{"formula": "cubic Pt7Ag", "sg": "No. 225", "case": "neutral silver vacancy (V_Ag), 32-atom host supercell", "xc": "hybrid DFT (HSE06)", "D(E) averaged from about 0.4 eV below to about 0.4 eV above E_F [states/eV per atom]": 0.919}
{"formula": "Nb3Mo3AgAl", "sg": "R3", "xc": "v2-sregTM", "D(E) averaged from about 0.4 eV below to about 0.4 eV above E_F [states/eV per atom]": 1.059}
{"formula": "rhombohedral Sr3BiO6", "sg": "No. 148", "case": "neutral strontium-on-bismuth antisite (Sr_Bi) (site 2 of 2), 40-atom host supercell", "xc": "hybrid DFT (HSE06)", "D(E) averaged from about 0.4 eV below to about 0.4 eV above E_F [states/eV per atom]": 0.815}
{"formula": "tetragonal Sr2AuAg3Al4", "sg": "No. 115", "xc": "TASK", "D(E) averaged from about 0.4 eV below to about 0.4 eV above E_F [states/eV per atom]": 0.411}
{"formula": "monoclinic Sr2Co2O5", "sg": "No. 8", "lab value": "SrCoO2.5 (Ima2): ordered moment 3.12 μB (for Co, give or take 0.13, the larger of two, on the octahedral site, at 10 K, by neutron diffraction, on a powder)", "xc": "hybrid DFT (HSE06)", "D(E) averaged from about 0.4 eV below to about 0.4 eV above E_F [states/eV per atom]": 0.118, "spin polarisation in the vicinity of the Fermi level [%]": -37.50, "maximum local spin moment [μ_B]": 1.980}
{"formula": "orthorhombic ordered Hf0.25Zr0.75Bi", "sg": "No. 59", "case": "substitutional tin on the bismuth site (Sn_Bi) (site 1 of 3), 1 out of 16", "xc": "r2SCAN+rVV10", "D(E) averaged from about 0.4 eV below to about 0.4 eV above E_F [states/eV per atom]": 0.546}
{"formula": "Ca2RuRh3Si4", "sg": "P-4m2", "case": "neutral Rh interstitial, 30-atom cell", "xc": "HSE12s", "D(E) averaged from about 0.4 eV below to about 0.4 eV above E_F [states/eV per atom]": 0.299}
{"formula": "tetragonal Hf2Si", "sg": "No. 140", "case": "substitutional palladium on the hafnium site (Pd_Hf), 1 out of 16", "xc": "DFT (r2SCAN)", "D(E) averaged from about 0.4 eV below to about 0.4 eV above E_F [states/eV per atom]": 0.526}
{"formula": "Zr3TiSeTe7", "sg": "P3m1", "case": "P substituting for Te (site 6 of 7), 1 in 21", "xc": "HSE12s", "D(E) averaged from about 0.4 eV below to about 0.4 eV above E_F [states/eV per atom]": 0.189}
{"formula": "hexagonal HfPtGa", "sg": "No. 190", "case": "substitutional scandium on the hafnium site (Sc_Hf), 1 out of 12", "xc": "hybrid DFT (HSE06)", "D(E) averaged from about 0.4 eV below to about 0.4 eV above E_F [states/eV per atom]": 0.242}
{"formula": "monoclinic Ga3AlN3As", "sg": "No. 6", "case": "neutral gallium vacancy (V_Ga) (site 1 of 6), 32-atom host supercell", "xc": "r2SCAN+D4", "D(E) averaged from about 0.4 eV below to about 0.4 eV above E_F [states/eV per atom]": 0.114}
{"formula": "rhombohedral Y8As3Te4Se", "sg": "No. 166", "xc": "hybrid DFT (HSE06)", "D(E) averaged from about 0.4 eV below to about 0.4 eV above E_F [states/eV per atom]": 0.330}
{"formula": "Fe2PtPdGaSi", "sg": "P4mm", "xc": "DFT-PBEsol", "D(E) averaged from about 0.4 eV below to about 0.4 eV above E_F [states/eV per atom]": 0.654, "spin polarisation in the vicinity of the Fermi level [%]": -63.65, "maximum local spin moment [μ_B]": 2.167}
{"formula": "orthorhombic Sc2RhGa8", "sg": "No. 65", "case": "substitutional yttrium on the scandium site (Y_Sc), 1 out of 6", "xc": "DFT-PBEsol", "D(E) averaged from about 0.4 eV below to about 0.4 eV above E_F [states/eV per atom]": 0.327}
{"formula": "NbRh", "sg": "Pmma", "case": "Ti substituting for Nb (site 2 of 2), 1 in 12", "xc": "DFT (LDA)", "remark": "doubtful: the cells may differ in a second way, such as a distortion that only some of them made, so their differences needn't come from the stated change", "D(E) averaged from about 0.4 eV below to about 0.4 eV above E_F [states/eV per atom]": 0.750}
{"formula": "trigonal Ga2AlN2As", "sg": "No. 156", "xc": "DFT (r2SCAN)", "D(E) averaged from about 0.4 eV below to about 0.4 eV above E_F [states/eV per atom]": 0.096}
{"formula": "trigonal Sc3GaCN", "sg": "No. 164", "xc": "BEEF-vdW", "D(E) averaged from about 0.4 eV below to about 0.4 eV above E_F [states/eV per atom]": 0.605}
{"formula": "hexagonal TiTa2AlC2", "sg": "No. 194", "xc": "DFT-PBEsol", "D(E) averaged from about 0.4 eV below to about 0.4 eV above E_F [states/eV per atom]": 0.280}
{"formula": "Fe3Ge", "sg": "Pm-3m", "case": "Mo substituting for Ge, 1 in 8", "xc": "r2SCAN+rVV10", "remark": "doubtful", "D(E) averaged from about 0.4 eV below to about 0.4 eV above E_F [states/eV per atom]": 0.585, "spin polarisation in the vicinity of the Fermi level [%]": -14.47, "maximum local spin moment [μ_B]": 2.708}
{"formula": "tetragonal LaRuIrB2", "sg": "No. 119", "xc": "DFT (r2SCAN)", "D(E) averaged from about 0.4 eV below to about 0.4 eV above E_F [states/eV per atom]": 0.328}
{"formula": "orthorhombic MnRh6Ga", "sg": "No. 47", "case": "substitutional silicon on the gallium site (Si_Ga), 1 out of 4", "xc": "DFT (r2SCAN)", "D(E) averaged from about 0.4 eV below to about 0.4 eV above E_F [states/eV per atom]": 0.912, "net spin magnetic moment per cell [μ_B]": 0.001, "maximum local spin moment [μ_B]": 3.523}
{"formula": "orthorhombic ZrPt7Ge2", "sg": "No. 69", "xc": "vdW-DF2", "D(E) averaged from about 0.4 eV below to about 0.4 eV above E_F [states/eV per atom]": 0.282}
{"formula": "tetragonal TiNbSi2As2", "sg": "No. 99", "case": "neutral niobium-on-titanium antisite (Nb_Ti), 24-atom host supercell", "xc": "SCAN", "D(E) averaged from about 0.4 eV below to about 0.4 eV above E_F [states/eV per atom]": 0.271}
{"formula": "TaMo3S4Se4", "case": "substitutional tellurium on the sulfur site (Te_S) (site 2 of 4) in a sheet, 1 out of 12", "xc": "GFN1-xTB (tight binding)", "D(E) averaged from about 0.4 eV below to about 0.4 eV above E_F [states/eV per atom]": 0.491}
{"formula": "rhombohedral Ni6ZnAl8", "sg": "No. 148", "xc": "DFT-PBEsol", "remark": "doubtful", "D(E) averaged from about 0.4 eV below to about 0.4 eV above E_F [states/eV per atom]": 0.340}
{"formula": "tetragonal PtPd9Zn2", "sg": "No. 123", "case": "neutral palladium vacancy (V_Pd) (site 3 of 4), 48-atom host supercell", "xc": "DFT (r2SCAN)", "D(E) averaged from about 0.4 eV below to about 0.4 eV above E_F [states/eV per atom]": 1.047}
{"formula": "monoclinic In3Al2GaN5As", "sg": "No. 8", "xc": "BLYP", "D(E) averaged from about 0.4 eV below to about 0.4 eV above E_F [states/eV per atom]": 0.082}
{"formula": "monoclinic ScFe5Ga7", "sg": "No. 8", "case": "neutral iron vacancy (V_Fe) (next to 3 Fe and 7 Ga), 26-atom host supercell", "xc": "DFT (r2SCAN)", "D(E) averaged from about 0.4 eV below to about 0.4 eV above E_F [states/eV per atom]": 0.447, "spin polarisation in the vicinity of the Fermi level [%]": -22.32, "net spin magnetic moment per cell [μ_B]": 20.55, "maximum local spin moment [μ_B]": 2.747}
{"formula": "orthorhombic SrPtIn", "sg": "No. 62", "xc": "hybrid DFT (HSE06)", "D(E) averaged from about 0.4 eV below to about 0.4 eV above E_F [states/eV per atom]": 0.416}
{"formula": "YScPd", "sg": "P31m", "xc": "DFT (LDA)", "D(E) averaged from about 0.4 eV below to about 0.4 eV above E_F [states/eV per atom]": 1.097}
{"formula": "Ru3Pt", "sg": "P63/mmc", "case": "Mn substituting for Ru, 16.7% Mn", "xc": "DFT-PBEsol", "D(E) averaged from about 0.4 eV below to about 0.4 eV above E_F [states/eV per atom]": 1.014, "spin polarisation in the vicinity of the Fermi level [%]": 19.80, "net spin magnetic moment per cell [μ_B]": 1.826, "maximum local spin moment [μ_B]": 2.473}
{"formula": "tetragonal La2NiN2", "sg": "No. 139", "case": "neutral nickel-on-nitrogen antisite (Ni_N), 25-atom host supercell", "xc": "HSEsol", "D(E) averaged from about 0.4 eV below to about 0.4 eV above E_F [states/eV per atom]": 0.129}